Simulation summary

HSE06 hybrid DFT gives CsYO2 (P63/mmc) a theoretical minimum vertical gap between the valence and conduction bands of 4.50 eV, a theoretical density of 5.74 g/cc and a formation energy ΔEcp relative to the most competing phases of -25 meV atom⁻¹.
r²SCAN+D3 predicts that Cd(OH)2 (Pmn2_1, No. 31) has a net magnetic moment μ of 0.00 μB per atom.
HSE06 hybrid DFT predicts that CrV(BO3)2 (R-3, No. 148) has a volume per atom of 8.8 A^3/atom.
HSEsol gives AgAlS2 (R-3m, No. 166) a theoretical bandgap of 1.82 eV. When AgAlS2 (chalcopyrite, I-42d) is measured, the band gap is 3.13 eV.
r²SCAN+rVV10 gives Bi (I4/mcm, No. 140) a theoretical density of 10.81 g/cc, a formation energy ΔEcp relative to the most competing phases of 106 meV atom⁻¹, a cohesive energy of 2.44 eV/atom and a D(EF) of 0.46 per eV per atom. Experiment gives Bi (R-3m) a density of 9.78 g/cm³ (printed as specific gravity) and a cohesive energy of 2.15 eV per atom (0 K).
r2SCAN meta-GGA predicts that LiPtRhF6 (P-31c, No. 163) has a volume per atom of 12.1 A^3/atom.
r²SCAN+rVV10 predicts that Ba2Ca(BO3)2 (C2/m, No. 12) has a theoretical density of 4.81 g/cc, a formation energy ΔEcp relative to the most competing phases of -39 meV atom⁻¹ and a cohesive energy of 6.46 eV/atom.
optB88-vdW predicts that Li2TcI6 (C2/m, No. 12) has a net magnetic moment μ of 0.00 μB per atom.
r2SCAN meta-GGA gives Ba3La4O9 (R3, No. 146) a volume per atom of 19.8 A^3/atom.
GW (G0W0@r²SCAN) gives NaSr2NI2 (P-3m1, No. 164) (start: r²SCAN) a theoretical bandgap of 2.96 eV.
r2SCAN meta-GGA gives ZrPtSn (Pnma) a theoretical density of 11.16 g/cc, a formation energy ΔEcp relative to the most competing phases of 287 meV atom⁻¹, a cohesive energy of 5.74 eV/atom and a D(EF) of 0.43 per eV per atom.
r2SCAN meta-GGA gives NaLiCrO4 (Imma, No. 74) a theoretical density of 3.13 g/cc, a formation energy ΔEcp relative to the most competing phases of 51 meV atom⁻¹ and a cohesive energy of 4.55 eV/atom.
r²SCAN+rVV10 predicts that Rb3Mg4Sb5O18 (C2, No. 5) (treated as non-magnetic) has a rigidity modulus of 27.1 GPa and an E of 70.1 GPa.
G0W0@HSE06 predicts that RbCaAs (P4/nmm, No. 129) (start: HSE06) has a lowest direct HSE06+G0W0 bandgap of 2.89 eV and a G0W0 offset of the lowest direct gap above the band gap (HSE06 starting point) of 0.17 eV.
GGA-PBE gives NaNiCrF6 (R3) a theoretical minimum vertical gap between the valence and conduction bands of 1.23 eV.
r2SCAN meta-GGA predicts that Mg(HSO4)2·2H2O (P-1, No. 2) has a high-frequency dielectric constant ε∞ (r2SCAN) of 2.28.
r2SCAN meta-GGA gives Ba2Zr2Fe2As4O (I4/mmm, No. 139) a theoretical density of 5.90 g/cc, a formation energy ΔEcp relative to the most competing phases of 76 meV atom⁻¹, a cohesive energy of 4.86 eV/atom and a D(EF) of 0.30 per eV per atom.
r2SCAN meta-GGA predicts that Ba2NiFeO6 (P4/mmm) has a theoretical density of 6.67 g/cc, a cohesive energy of 4.99 eV/atom and a D(EF) of 0.542 per eV per atom.
HSE06 hybrid DFT predicts that Tl2Cu2HfSe4 (C222, No. 21) has a theoretical bandgap of 2.06 eV.
r²SCAN+D4 predicts that Bi2O2Se (C2/m) has a net magnetic moment μ of 0.00 μB per atom.
r2SCAN meta-GGA predicts that ordered TbSe0.5S1.5 (Cc, No. 9) has an E_f of -1.95 eV/atom.
DD-r²SCANH with spin-orbit coupling predicts that BaB4O7 (C2, No. 5) has a lowest direct band-to-band transition energy minus band gap in DD-r2SCANH of 0.14 eV.
G0W0 with the Bethe-Salpeter equation (from r²SCAN) predicts that RbAcS2 (R-3m) (remark: estimated for the indirect exciton, with the direct one at 4.15 eV) has a theoretical optical energy gap from BSE on top of G0W0 of 4.01 eV.
r2SCAN meta-GGA predicts that LiMnPdSn (F-43m) has a site magnetic moment (max.) of 4.16 μB, a μ_0M_s of 0.76 T, a Fermi-level spin polarization magnitude of 21 % and an E(lowest non-FM order) − E(FM) of 102 meV per magnetic atom.
GGA-PBE gives CsCl (F-43m) an E_f of -1.93 eV/atom. In the lab, CsCl (Pm-3m) shows a formation enthalpy of -442.9 kJ/mol (compiled standard enthalpy).
r²SCAN+rVV10 gives NaC4PO3 (Aem2) an E_f of -1.22 eV/atom.
r2SCAN meta-GGA predicts that YZr2H7 (I4_1md, No. 109) has a theoretical density of 4.98 g/cc, a cohesive energy of 3.74 eV/atom and a D(EF) of 0.094 per eV per atom.
GGA-PBE gives K5Hg2 (C2/c, No. 15) (treated as non-magnetic) a volume per atom of 52.3 A^3/atom.
GW (G0W0@r²SCAN) predicts that Sr2NH (R-3m, No. 166) has a theoretical bandgap of 2.98 eV.
r2SCAN meta-GGA predicts that MgFe2CrO6 (Pna2_1, No. 33) has a theoretical bandgap of 0.61 eV.
HSE06 hybrid DFT gives BaTh2O2N2 (R-3m, No. 166) a theoretical bandgap of 2.17 eV.
r2SCAN meta-GGA gives Cs2CdO2 (Pbcn) an E_f of -1.23 eV/atom.